formula	space group	system	functional	remark	result	expt.
ordered Mg0.25Zn0.75S0.5Se0.5	P3m1	(11-20)-oriented surface, 10.0 Å slab	r2SCAN+D3(BJ)-ATM	-	electron affinity 3.46 eV	-
SnO	Pmn2_1	-	r2SCAN+D3(BJ)	-	atomic volume 19.2 A^3/atom	SnO (P4/nmm): volume = 17.48 Å³/atom (diffraction)
HfTiN2	P4/mmm	Sn substituting for Ti, 1 in 8	DFT (LDA)	-	substitutional energy 6.34 eV	-
Ba2CuO3	-	thin (001)-oriented layer, thickness ≈ 13 Å, indices referred to the ordered cell, Pb substituted for the outermost Ba	DFT-PBEsol	-	WF 3.77 eV	-
GeSi2	C2/c	(001)-oriented surface, slab thickness 12.9 Å, H-passivated	HSE06@PBE	-	VBM depth below vacuum 4.78 eV	-
Co3Pt2Ni2	I4/mmm	-	DFT (LDA)	-	electronic DOS in a window of about ±0.4 eV centered on the Fermi energy 1.389 states/eV per atom; spin polarisation near the Fermi level -50.41 %; maximum local spin moment 1.735 μB	-
LaFeSi	P4/nmm	Vac(Fe)^{×} center, supercell size: 24 atoms, reference: pure elements	MACE-MPA-0 (machine-learned potential)	-	ΔEf 1.15 eV	-
AlPS4	P222	F substituting for S (site 2 of 2), 1 in 16	PBE+D3(BJ)	-	total magnetization of the cell 1 μB; maximum local spin moment 0.228 μB	-
costibite (CoSbS)	-	S(Sb)^{×} center, supercell size: 24 atoms, reference: pure elements	DFT-r2SCAN	doubtful: it includes the strain energy of another functional's geometry	ΔEf 0.14 eV	-
ordered LuTa0.5Nb0.5O4	Immm	-	DFT-PBEsol	doubtful	CBM effective mass 0.94 m_0	-
tetragonal Pt2Si	-	(101)-oriented surface, 6.6 Å slab	DFT-PBEsol	-	electronic DOS in a window of about ±0.2 eV centered on the Fermi energy 0.221 states/eV per atom	-
ordered Al0.2In0.6Ga0.2P	Pm	-	MACE-MPA-0+D3(BJ) (machine-learned potential)	-	GH 35.01 GPa; modulus of elasticity (Hill average) 91.75 GPa; maximum zone-centre phonon frequency ω_max of the modelled cell 428.4 cm⁻¹; mixing energy relative to In4GaP5 and Al4GaP5 in the R3m structure 5.607 meV per atom	-
TiCrN2	P4/mmm	(110)-oriented surface, 8.3 Å slab	DFT-PBEsol	-	magnetization M 0.66 μ_B/atom	-
InGaAlN3	P3m1	Vac(N)^{×} center (next to 3 Al and 1 Ga), 36-atom supercell	DFT-PBEsol	-	mean outward relaxation of the nearest neighbours around the defect 0.060 Å; largest displacement magnitude among host-lattice atoms 0.180 Å	-
PtPdTe4	P2_1/c	Ar(i)^{×} center, supercell size: 24 atoms, reference: pure elements	DFT-r2SCAN	doubtful	ΔEf 4.83 eV	-
ZrSiC2	P3m1	Vac(C)^{×} center (site 3 of 6), supercell size: 36 atoms, reference: pure elements	DFT-PBE	-	ΔEf 1.66 eV	-
hcp Cd	-	(10-10)-oriented surface, 12.7 Å slab	r2SCAN+rVV10	doubtful	electronic DOS in a window of about ±0.2 eV centered on the Fermi energy 0.360 states/eV per atom	-
ordered Zr0.75Ti0.25N	P4/mmm	P(N) center (next to 1 Ti and 5 Zr), site fraction 1/16	DFT-PBEsol	-	electronic DOS in a window of about ±0.4 eV centered on the Fermi energy 0.386 states/eV per atom	-
ScTaAl2	Pmn21	-	DFT-PBEsol	-	unit cell dimension a 3.764 Å; b 7.443 Å; unit-cell parameter c 5.219 Å; mass per unit volume 6.357 g/cm3; nearest-neighbor distance averaged over all atoms 2.632 Å; minimum interatomic distance 2.542 Å	-
Cs2RbSn3I9	P-3m1	-	DFT-r2SCAN	-	CBM effective mass 0.09 m_0	-
tetragonal WSi2	I4/mmm	(001) surface, 7.9 Å film	DFT-PBE	-	WF 4.52 eV	WSi2 (I4/mmm): work function = 4.62 eV
TiOCl	Pmmn	two-dimensional crystal, 2L	DFT (LDA)	-	WF 5.36 eV	-
ordered Zr0.5Ti0.5PtSi	Pmn2_1	(100)-oriented surface, 5.8 Å slab	PET-OMat-S (machine-learned potential)	-	surface formation energy 2.07 J m-2	-
ordered Sn0.5Ge0.5	P6_3mc	P(Ge) center, x_P = 25%	r2SCAN+rVV10	-	calculated E_LUMO − E_HOMO 0.000 eV	-
W5Re2	C2/m	-	EAM (force field)	without LO-TO splitting	highest Γ-point phonon frequency 262 cm⁻¹	-
CsCaH3	R-3m	Na(Ca) center, biaxially strained by -1% in the ordered crystal's own (111) plane, 1 out of 7	AM05	doubtful: it includes the strain energy of another functional's geometry	substitutional energy 3.50 eV	-
ordered PbSn0.5Ge0.5Cl4	Pm	-	DFT-PBEsol	doubtful	CBM effective mass 1.04 m_0	-
NiFe	R-3m	(11-20) surface, 3.7 Å film	DFT-PBE	-	electronic DOS in a window of about ±0.2 eV centered on the Fermi energy 1.198 states/eV per atom; spin polarisation near the Fermi level -66.09 %; maximum local spin moment 3.000 μB	-
orthorhombic PdSi	-	-	DFT-PBE	-	atomic volume 15.1 A^3/atom	volume = 14.65 Å³/atom (diffraction)
PbSnTe2	P4/mmm	(110)-oriented surface, 13.0 Å slab	HSE06@PBE	-	calculated Eg 1.07 eV	-
ZnSnAsP	Cc	-	HSE06@PBE	-	calculated Eg 1.02 eV	-
L12 Au3Li	-	(111)-oriented surface, 11.5 Å slab	DFT-PBE	-	WF 4.26 eV	-